Computed values

Compound  Symmetry  Theory  Result  experimental value
tetragonal Sc12ZnIn3  P4/mmm, #123  r²SCAN  average Bader volume per Sc atom 16.4 Å^3; average Bader volume per Zn atom 34.5 Å^3; average Bader volume per In atom 40.2 Å^3  -
monoclinic V2OF5  C2, #5  r2SCAN+U  net magnetic moment μ 0.38 Bohr magnetons per atom  -
Ca2CdAs2  Cmc21  HSE06  calculated band-gap energy 1.63 eV  band gap 1.0 eV (UV/vis absorption)
rhombohedral Ag6ClF7  R3, #146  r²SCAN  nearest-neighbour bond length d(Ag–F) 2.19 Å; nearest-neighbour bond length d(Ag–Cl) 2.56 Å  -
monoclinic CuHgH2F6  P21/c, #14  r2SCAN+U  largest spin magnetic moment in an atom-centered sphere 0.80 μ_B; mean spin-splitting energy over the uppermost 1 eV of the occupied bands 0.032 eV; average spin splitting in the lowest 1 eV of unoccupied states 0.015 eV; energy change from the most favourable altermagnetic order to the most favourable competing order 0.1 meV per magnetic atom  -
hexagonal BiSF  P63mc, #186  r²SCAN  elastic modulus c11 108 GPa; elastic modulus c12 44.2 GPa; elastic modulus c13 38.5 GPa; elastic modulus c33 42.8 GPa; elastic modulus c44 11.0 GPa  -
tetragonal NiPdIn4  I4/mcm, #140  r²SCAN  volume per atom 19.7 Å³/atom  -
Y2Cu3AuGe4  P-4m2  r²SCAN  intraband plasma frequency 4.46 eV; rms electron group velocity at E_F 6.11 ×10⁵ m/s; product of electrical resistivity ρ and carrier mean free path λ 16.2 ×10⁻¹⁶ Ω m²; plasma frequency along the direction where it is lowest 4.17 eV; plasma frequency along the direction where it is highest 4.59 eV; ρλ product along the best axis 15.3 ×10⁻¹⁶ Ω m²  -
triclinic BaCoS2  P-1, #2  r²SCAN  elastic modulus c44 17.9 GPa; elastic modulus c55 51.6 GPa; elastic modulus c66 21.8 GPa; elastic modulus c14 0.1 GPa; elastic modulus c15 -0.3 GPa; elastic modulus c16 0.6 GPa  -
Ba8Sr2In  P-1  r²SCAN  formation energy per atom -0.10 eV atom⁻¹  -
orthorhombic SbAsSe3  Pnma, #62  r2SCAN+rVV10  electron effective mass along b 0.096 m₀; effective mass of electrons along the crystallographic a axis 0.20 m₀; electron effective mass along c 0.85 m₀  -
monoclinic La3Ag4Zn2  C2/m, #12  r²SCAN  worst-axis resistivity scaling figure of merit ρ_0 × λ 23.4 ×10⁻¹⁶ Ω m²  -